Q: What does MACE-MPA-0 (machine-learned potential) give for Cu5Co3 in Im-3m (remark: without LO-TO splitting)?
A: The top zone-centre optical mode is 254 cm^-1.

Task: estimate the PBE+D3(BJ) result for Zn3In2S6 in P3m1 (+3.6% (0001) biaxial strain, out-of-plane dimension fixed) (remark: without LO-TO splitting).
Answer: top zone-centre optical mode 361 cm^-1

Q: What does TPSS give for SnSeTe in P6_3mc (remark: doubtful: it includes the strain energy of another functional's geometry)?
A: The formation energy per atom is -0.11 eV/atom.

Q: What does MACE-MPA-0 (machine-learned potential) give for ScAl2GaO6 in R3?
A: The cell volume per atom is 9.8 Å³ per atom.

Task: estimate the LDA result for In5AlP6 in P-4m2 (at 6 GPa).
Answer: calculated electronic band gap 1.06 eV

Task: estimate the PBEsol result for Mg3MnO4 in Pm-3m (+2% (001) biaxial strain, out-of-plane dimension fixed).
Answer: electron effective mass m* 0.32 m0

Q: What does HSE06@PBE give for tantalum pentoxide in I4/mmm?
A: The calculated min. direct gap is 3.440 eV.
As measured, Ta2O5 (Amm2) has a band gap of 4.0 eV (powder, diffuse reflectance).

Task: estimate the PET-MAD-S 1.6 (machine-learned potential) result for InBP2 in R3m.
Answer: cell volume per atom 18.2 Å³ per atom

Q: What does SevenNet-l3i5 (machine-learned potential) give for ordered Al1.5In0.5O3 in R3 (remark: without LO-TO splitting)?
A: The top zone-centre optical mode is 694 cm^-1.

Task: estimate the PBEsol result for rock salt lithium chloride in Fm-3m (ε_[001] = +1.6%, uniaxial).
Answer: calculated min. direct gap 6.288 eV
In the lab, unstrained LiCl (NaCl structure, Fm-3m) shows a band gap of 9.4 eV.

Task: estimate the PW91 result for AuCu3-type ScIn3.
Answer: cell volume per atom 23.4 Å³ per atom
In experiments on it, the volume is 22.18 Å³/atom (diffraction).

Task: estimate the r2SCAN result for ordered Sc0.5In0.5N in P4/mmm.
Answer: elastic modulus C33 316.8 GPa and elastic modulus C44 140.6 GPa

Q: What does rVV10 give for LiLaBr4 in R-3m?
A: The cell volume per atom is 28.6 Å³ per atom.

Q: What does WC give for LiInSe2 in Pna21 (-3% biaxial strain in the (010) plane, other dimensions held)?
A: The reciprocal of the direction-averaged inverse hole effective mass is 0.462 m0, the strain energy per atom is 11.76 meV atom⁻¹ and the half-trace of the in-plane stress tensor (compression negative) is -2.529 GPa.

Q: What does PET-OMat-S (machine-learned potential) give for rock-salt NaCl in Fm-3m (+1.5% uniaxial strain along [111])?
A: The cell volume per atom is 23.3 Å³ per atom.
When unstrained NaCl (Fm-3m) is measured, the volume is 22.42 Å³/atom (295 K, diffraction).

Task: estimate the HSE06 result for VPtSSe3 in P3m1 (applied [1-100]–[0001] shear of +4.5%).
Answer: highest spin magnetic moment among all atomic sites 1.630 μ_B

Task: estimate the PBE result for Ga7P4Sb3 in Cm (ordered Cm structure with 52% unlike-atom pairs).
Answer: cell volume per atom 24.4 Å³ per atom

Task: estimate the PBE result for Pt5Ni3Ge2Si6 in Pm (+0.75% uniaxial strain along [100]).
Answer: distance from germanium to the furthest atom in its first coordination sphere 2.873 Å and average transverse strain -0.236 %

Task: estimate the LDA result for hafnium nitride in P6_3mc.
Answer: formation energy per atom -1.64 eV/atom
Experiment gives HfN (Fm-3m) a formation enthalpy of -373.6 kJ/mol (298 K, Kubaschewski thermochemical tables).

Task: estimate the HSE06@PBE result for In4Ga2P5As in Pm ((100) biaxial strain, ε = +2%).
Answer: calculated min. direct gap 0.938 eV

Q: What does HSE06@PBE give for Mg4SnZnO6 in P2/m (at 2 GPa)?
A: The calculated electronic band gap is 1.47 eV.

Task: estimate the PET-OMAD-S (machine-learned potential) result for wurtzite zinc telluride in P6_3mc.
Answer: elastic modulus C44 20.22 GPa, VRH Poisson's ratio 0.292, longitudinal acoustic velocity (polycrystalline average) 3.724 km/s, transverse acoustic velocity v_T in polycrystalline form 2.018 km/s and Debye characteristic temperature from elastic data 220.8 K
Experimentally, ZnTe (F-43m) has a Poisson's ratio of 0.3 (isotropic average of measured elastic constants), a longitudinal speed of sound of 3.8 km/s (298 K) and a Debye temperature of 220 K.

Q: What does LDA give for C15 yttrium dialuminide?
A: The compression modulus is 88 GPa.
Experimentally, it has a bulk modulus of 80 GPa.

Task: estimate the MACE-MPA-0 (machine-learned potential) result for KLaRu2O6 in Amm2.
Answer: formation energy per atom -1.80 eV/atom

Q: What does r2SCAN give for Sn3GeSi2 in Imm2 (remark: doubtful: it includes the strain energy of another functional's geometry)?
A: The formation energy per atom is 0.13 eV/atom.

Q: What does PBEsol+D3(BJ) give for Janus SnSSe in P3m1 (+1% (0001) biaxial strain, out-of-plane dimension fixed)?
A: The electron effective mass m* is 0.27 m0.

Q: What does HSE06@PBE give for a 2D sheet of ordered Cd0.75Zn0.25I2?
A: The EA is 3.44 eV.

Task: estimate the PBE+U result for KNaCoF4 in Fmm2.
Answer: cell volume per atom 15.2 Å³ per atom

Task: estimate the HSE06@PBE result for NaBe2BO3F2 in R32 (at 5 GPa).
Answer: calculated electronic band gap 8.91 eV

Q: What does PBEsol give for Pb2SnTiO6 in P21/c?
A: The shortest Pb–X distance (X any atom) is 2.533 Å.

Task: estimate the PBE+D3(BJ) result for ZrWS4 in P-6m2 ((0001) biaxial strain, ε = -1%) (remark: doubtful: the average over energy may be far from the value at the Fermi level itself, and can even change the other way).
Answer: electronic density of states near the Fermi level (within about 0.2 eV) 0.182 states/eV per atom

Task: estimate the PBEsol result for rhombohedral double perovskite Ba2BiTaO6 ((0001) biaxial strain, ε = +1.6%).
Answer: a 6.169 Å, unit-cell edge length c 14.37 Å, density 7.999 g/cm^3, average nearest-neighbor distance 2.180 Å, shortest Bi–neighbor distance in the first coordination shell 2.359 Å and distance from bismuth to the furthest atom in its first coordination sphere 2.359 Å